Task: estimate the RPBE result for Ga2Sn2S5 (space group Pna2_1, No. 33).
Answer: theoretical band gap 1.95 eV
As measured, Ga2Sn2S5 (orthorhombic) has a band gap of 2.14 eV.

Task: estimate the GGA-PBE result for Na2MnGe2Se6 (space group I4/mcm, No. 140).
Answer: volume 27.6 Å³/atom
Experiment gives Na2MnGe2Se6 (I4/mcm) a volume of 26.19 Å³/atom (153 K, diffraction).

Q: What does PBE+D3 give for hexagonal PtPb?
A: The formation energy is -0.18 eV per atom.
Measurements on it find a formation enthalpy of -69 kJ/mol (give or take 0.034, by direct synthesis calorimetry).

Task: estimate the revTPSS result for B20 cobalt monosilicide.
Answer: isotropic modulus of rigidity 134 GPa, aggregate Young's modulus 341 GPa, Poisson's ratio of a randomly oriented polycrystal 0.274, C11 430 GPa, C12 162 GPa and C13 162 GPa
When CoSi (P213) is measured, the C11 is 345.3 GPa (single crystal, 300 K) and the C12 is 131.3 GPa (single crystal, 300 K).